| compound | system | theory | volume [Å³/atom] | expt. |
|---|---|---|---|---|
| tetragonal Sr3Ru2O7 | ε_[110] = -3%, uniaxial | SevenNet-0 (machine-learned potential) | 13 | unstrained Sr3Ru2O7 (I4/mmm): volume 12.96 Å³/atom (diffraction) |